First-principles data

anti-ThCr2Si2-type BiLa2O2, +1.6% isotropic strain within the (001) plane
functional: DFT-PBEsol
remark: without LO-TO splitting
ω_max(Γ): 415 cm-1

zinc orthosilicate-III (space group Pnma, orthorhombic), +0.5% isotropic strain within the (010) plane
functional: DFT (r2SCAN)
remark: without LO-TO splitting
ω_max(Γ): 1025 cm-1

Al3As2GaP2 (space group Amm2, orthorhombic), under uniaxial strain of -1.6% in the [100] direction
functional: r2SCAN+D3(BJ)
remark: without LO-TO splitting
ω_max(Γ): 433 cm-1

HfO4Sr2 (space group Pbam, orthorhombic), +3% isotropic strain within the (001) plane
functional: DFT (r2SCAN)
remark: without LO-TO splitting
ω_max(Γ): 612 cm-1

tetragonal rutile stannic oxide, under 4.5 GPa
functional: MACE-MPA-0 (machine-learned potential)
remark: without LO-TO splitting
ω_max(Γ): 737 cm-1
measured: SnO2 (rutile, P42/mnm) at ambient pressure: highest zone-centre phonon = 776 cm⁻¹ (single crystal, B2g, Raman)

kesterite Cu2ZnGeS4 (space group I-4), +3% biaxial strain in the (110) plane
functional: DFT (r2SCAN)
remark: without LO-TO splitting
ω_max(Γ): 353 cm-1

Ga2O3 (space group Pbcn), +2% uniaxial strain along [001], other dimensions held
functional: DFT-PBEsol
remark: without LO-TO splitting
ω_max(Γ): 678 cm-1
measured: unstrained Ga2O3 (β, C2/m): highest zone-centre phonon = 772 cm⁻¹ (298 K, Ag(10), highest Raman-active mode)

VRuIrGa (space group F-43m), at 4.5 GPa
functional: MACE-MPA-0 (machine-learned potential)
remark: without LO-TO splitting
ω_max(Γ): 234 cm-1

Cd5Se3Te2 (space group Imm2)
functional: Stillinger-Weber (force field)
remark: without LO-TO splitting
ω_max(Γ): 247 cm-1

BIn4PSb4 (space group R3m, rhombohedral)
functional: DFT-PBEsol
remark: without LO-TO splitting
ω_max(Γ): 530 cm-1

zinc-blende gallium(III) antimonide, -3% isotropic strain within the (110) plane
functional: DFT (r2SCAN)
remark: without LO-TO splitting
ω_max(Γ): 240 cm-1
measured: GaSb (F-43m): highest zone-centre phonon = 226 cm⁻¹ (by Raman scattering, on a bulk sample)

NbS2Se2Sn (space group P-6m2, hexagonal), under 2 GPa
functional: HSE06+D3(BJ)
remark: without LO-TO splitting
ω_max(Γ): 387 cm-1

Ca2CdO3 (space group Immm)
functional: MACE-MPA-0 (machine-learned potential)
remark: without LO-TO splitting
ω_max(Γ): 394 cm-1

N6Zn (space group C2, monoclinic), -0.8% isotropic strain within the (001) plane
functional: DFT-PBEsol
remark: without LO-TO splitting
ω_max(Γ): 2223 cm-1

Cd2Hg2ZnTe5 (space group Cm)
functional: Stillinger-Weber (force field)
remark: without LO-TO splitting
ω_max(Γ): 256 cm-1

B4Ni (space group R-3m, rhombohedral)
functional: DFT-PBEsol
remark: without LO-TO splitting
ω_max(Γ): 955 cm-1